compound  symmetry  case  measured  method  remark  result
fcc Co  -  -  -  r²SCAN, with the LDA for the positron  -  positron lifetime in the perfect crystal 93.5 ps
Sc3Sb2Se(010) slab  Immm  -  -  RPBE  on (010), next to Sb and Sc  barrier to splitting gaseous H2 in RPBE 1.403 eV; transition-state energy for splitting H2 in RPBE 1.40 eV
ZnIn3AsSe4  P1  -  -  r2SCAN meta-GGA  -  electronic permittivity by r2SCAN 7.58
Sr3Ga3SbSi2O14  P321  -  -  HSE06 hybrid DFT  -  formation energy -2.56 eV/atom
Sb2SiTe4  R3m  -  -  r²SCAN+rVV10  -  net magnetic moment 0.00 μB/atom
La15Ni8O32  Cm  interstitial nitrogen  -  r2SCAN meta-GGA  -  binding energy of one added N atom -3.12 eV; volume that one added N atom takes up 17.7 Å³; change of the cell's net moment with one N atom added 3 μB
SbAsTe3  Cmc2_1  -  -  rev-vdW-DF2  -  calculated band gap 0.00 eV
CaLu7Nb8C16  P-1  -  -  r2SCAN meta-GGA  -  net magnetic moment 0.00 μB/atom
Ra3Co2O7  P2/c  -  -  r2SCAN meta-GGA  -  shear modulus 43 GPa; Young's modulus 110 GPa
Mg4Cd2N  I4_1/amd  -  -  r2SCAN meta-GGA  -  shear modulus 38.2 GPa; Young's modulus 95.6 GPa
MoAs2  C2/m  NSP calculation  -  r²SCAN+rVV10  -  density 8.10 g/cm³; cohesive energy 4.34 eV/atom; states at Fermi level 0.306 per eV per atom
ordered Sr0.25Ca0.75NiS2O8  C2  -  -  DFT (PBEsol)  -  shear modulus 37 GPa; Young's modulus 92 GPa
CaB2O4  P2_1/c  -  -  r2SCAN meta-GGA  -  shear modulus 107 GPa; Young's modulus 265 GPa
Li3Al2  R-3m  -  -  r2SCAN meta-GGA  -  volume 16.2 Å³/atom
FeSn16(BF4)7F28  Cm  -  -  HSE06 hybrid DFT  -  calculated band gap 2.98 eV
MnSn2Te4(0001) slab  R-3m  -  -  r²SCAN+rVV10  -  work function 4.95 eV
HfFe3  P6_3/mmc  -  -  r2SCAN meta-GGA  -  formation energy -0.15 eV/atom
NaGaP  C2/m  -  -  DD-RSH-CAM with spin-orbit coupling  -  calculated excess of the least direct gap over the band gap by DD-RSH-CAM 0.35 eV
Th2Al3Si(30-31) slab  P6/mmm  -  -  r2SCAN meta-GGA  -  surface energy 1.32 J/m2
Cu2HgGeTe2Se2  C2  -  -  HSEsol  -  formation energy -0.28 eV/atom
SrAg2Bi2  P4/nmm  -  -  HSE06 with spin-orbit coupling  -  calculated band gap 0.00 eV
Mn5Rh6Ga  Cmmm  -  -  r2SCAN meta-GGA  -  volume 13.9 Å³/atom
Zr3Te2  I4/mmm  -  -  HSE06 hybrid DFT  -  calculated band gap 0.00 eV
GaTi7F24  P-1  -  -  r²SCAN+U  -  largest atomic moment 0.72 μB; magnetisation 0.19 T; lead of parallel spins over the best other order 2 meV per magnetic atom
LaAuO3  Pbcm  -  volume = 15.02 Å³/atom (diffraction)  DFT (PBEsol)  -  volume 14.8 Å³/atom
TbRhCd2  Cmcm  -  -  r²SCAN+rVV10  -  shear modulus 31 GPa; Young's modulus 84 GPa
Na2MoO4  Fd-3m  -  optical gap = 4.57 eV (absorption edge from [F(R)hv]^2 plot, UV-Vis diffuse reflectance)  HSE06 hybrid DFT  -  calculated least direct gap 5.99 eV
monoclinic CoGe(31-1) slab  C2/m  NSP calculation  -  r2SCAN meta-GGA  -  work function 4.66 eV
cubic BAs  F-43m  -  -  derived from a search for surface states (r²SCAN)  -  share of the crystal's semilocal gap that the face keeps 35 %
FeSi-type RuSi  P2_13  -  -  G0W0@r²SCAN, before the exciton  -  calculated band gap by G0W0, before the exciton 0.44 eV
2H delafossite CuAlO2  -  -  -  DD-r²SCANH with spin-orbit coupling  -  excess of the least direct gap over the band gap by DD-r2SCANH 0.40 eV
Fe5In2Si  I4/mmm  -  -  r2SCAN meta-GGA  -  formation energy 0.10 eV/atom